Simulation summary

HfTiNb2N4 (P2/m) was studied in r2SCAN, where its density of states within about 0.2 eV of the Fermi level equals 0.395 states/eV per atom. Within HSE06@PBE, Ba2SrPbHf4O12 (I4/mmm) (-0.8% [100] uniaxial strain) is found to have a calculated smallest direct gap of 5.542 eV. TlLaAsCl (R3m) was studied in PET-OMAD-S (machine-learned potential) (remark: without LO-TO splitting), where its highest zone-center phonon equals 172 cm⁻¹. Within PBE+D3(BJ), CdGa2Sb2 (Cmmm) is found to have a volume of 24 Å³ per atom. Within B3PW91, ScInN2 (Pmn2_1) (+0.8% [001] uniaxial strain) is found to have a calculated band gap of 2.8 eV. Within revPBE, rock-salt PbSe is found to have a shear modulus (Hill average) of 25.98 GPa, a Young's modulus (Hill average) of 64.92 GPa, an elastic constant C11 of 105.2 GPa, an elastic constant C12 of 12.17 GPa, an elastic constant C44 of 17.22 GPa and a Poisson's ratio (Hill average) of 0.249. When it is measured, the shear modulus is 26.2 GPa (isotropic average of measured elastic constants), the Young's modulus is 66.9 GPa (clausthalite), the C11 is 123.7 GPa (rock salt, 298 K), the C12 is 19.3 GPa (rock salt, 298 K), the C44 is 15.9 GPa (rock salt, 298 K) and the Poisson's ratio is 0.28. Within r2SCAN+D3(BJ), MgZnSn2O6 (R3) (+1.5% biaxial strain in the (0001) plane) is found to have a hole mass (harmonic mean over directions) of 2.064 m_e. demicheleite-(Cl) (BiSCl) (+1% [010] uniaxial strain) was studied in PBE+D3(BJ), where its lattice constant a equals 7.767 Å, its lattice constant b equals 4.028 Å, its lattice constant c equals 9.683 Å, its density equals 6.064 g/cm³, its mean distance to the nearest neighbour equals 2.727 Å and its shortest distance from S to its first shell of neighbours equals 2.631 Å. Experimentally, BiSCl (Pnma) has a = 7.751, b = 3.995, c = 9.992 Å (diffraction, on the paper's own axes). Experimentally, unstrained BiSCl (Pnma) has a density of 6.04 g/cm³ (298 K, X-ray). Within PBEsol, MgHg2Te3 (I-4m2) (-2.4% [110] uniaxial strain) (remark: doubtful: the gap is so narrow that the bands may be crossed or inverted) is found to have a calculated smallest direct gap of 0.056 eV. Ta2NbCN2 (Pm) was studied in PBEsol, where its lattice constant a equals 5.172 Å, its lattice constant b equals 2.908 Å, its lattice constant c equals 5.253 Å, its density equals 11.94 g/cm³, its mean distance to the nearest neighbour equals 2.083 Å and its β of the conventional cell equals 119.4 °. Within PBE, GaN (P6_3/mmc) (remark: without LO-TO splitting) is found to have a highest zone-center phonon of 571 cm⁻¹. Measurements on GaN (F-43m) find a highest zone-centre phonon of 552 cm⁻¹. ZnSnS2 (P4mm) was studied in rev-vdW-DF2, where its volume equals 22 Å³ per atom. Fe3NiB2 (Fmm2) (uniaxially strained by -3% along [001], zero transverse strain) was studied in PBEsol, where its mean distance to the nearest neighbour equals 2.101 Å, its shortest distance from Fe to its first shell of neighbours equals 2.099 Å and its longest distance from Fe to its first shell of neighbours equals 2.646 Å. CoPdSi2 (Pmn21) was studied in PBE, where its density equals 6.877 g/cm³, its mean distance to the nearest neighbour equals 2.330 Å, its lattice constant a equals 3.261 Å, its lattice constant b equals 5.426 Å, its lattice constant c equals 6.046 Å and its mean distance from the Co site to its 10 nearest neighbours equals 2.579 Å. Within PBEsol, Ta2O5 (Pmmn) is found to have a lattice constant a of 3.845 Å, a lattice constant b of 13.02 Å, a lattice constant c of 3.867 Å and a density of 7.584 g/cm³. Experimentally, Ta2O5 (α, orthorhombic (low)) has a density of 8.3 g/cm³. Within PBE, Zr2TiN3 (Immm) is found to have a lattice constant a of 3.180 Å, a lattice constant b of 4.505 Å, a lattice constant c of 9.526 Å, a density of 6.628 g/cm³ and a mean distance to the nearest neighbour of 2.221 Å. Within PBEsol, ε-FeSi (P2_13) (-4.5% [111] uniaxial strain) (remark: without LO-TO splitting) is found to have a highest zone-center phonon of 523 cm⁻¹. When unstrained FeSi (cubic B20, P213) is measured, the highest zone-centre phonon is 436 cm⁻¹ (Raman scattering). Within PBEsol, a two-dimensional crystal of CdH2O2 is found to have a mean in-plane Young's modulus of the sheet of 34.98 N/m. rock-salt ZrN (Fm-3m) was studied in PBEsol, where its formation energy equals -2.0 eV per atom. In experiments on it, the formation enthalpy is -87 kcal/mol (298 K). Sr2SbVO6 (P4/mmm) was studied in PBEsol, where its formation energy equals -2.4 eV per atom. Within PBEsol, WP (P6_3mc) is found to have a calculated band gap of 0.0 eV. As measured, WP (Pnma) has a band gap of 0 eV (a metal, no gap). Within GW (G₀W₀@PBE), K2HF (P4/mmm) (+3% biaxial strain in the (110) plane, other dimensions held) is found to have a calculated smallest direct gap of 7.173 eV. ZrTi3N4 (Imma) was studied in PBEsol, where its density of states within about 0.4 eV of the Fermi level equals 0.417 states/eV per atom and its energy relative to the P4/mmm order equals 0.165 meV/atom. Within PBEsol, Sc2InGaS6 (R3) is found to have a volume of 20 Å³ per atom. Zr3CN2 (C2/m) (C2/m chemical order, 50% hetero-pairs) was studied in vdW-DF-cx, where its formation energy equals -1.9 eV per atom. L12 Pt3Ga (uniaxially strained by +4.5% along [001], zero transverse strain) was studied in PBE, where its calculated band gap equals 0.0 eV. Ba2BiTaO6 (R-3) (-1% uniaxial strain along [1-100]) was studied in MACE-MPA-0 (machine-learned potential) (remark: doubtful: the cells may differ in a second way, such as a distortion that only some of them made, so their differences needn't come from the stated change), where its energy relative to the unstrained cell equals -0.148 meV/atom and its uniaxial stress, positive in tension equals -0.187 GPa. Within r2SCAN, β-Si3N4 (P6_3/m) is found to have an electron effective mass of 0.49 electron masses. In experiments on Si3N4 (amorphous), the electron mass is 0.5 m_e (film, approximate value). Within PBE, Tl2PbSnI6 (P4/mmm) is found to have a volume of 50 Å³ per atom. Within PBE, Hf3Zr2TiN6 (C2/m) (uniaxially strained by +3.6% along [001], zero transverse strain) is found to have a density of states within about 0.4 eV of the Fermi level of 0.332 states/eV per atom. Within GW (G₀W₀@PBE), zinc-blende SiGe ((001) in-plane biaxial strain of +0.75%) is found to have a calculated smallest direct gap of 2.169 eV. Within PET-MAD-S 1.6 (machine-learned potential), Ba3ZrTi2O9 (Amm2) (-3% [100] uniaxial strain) is found to have a volume of 13 Å³ per atom.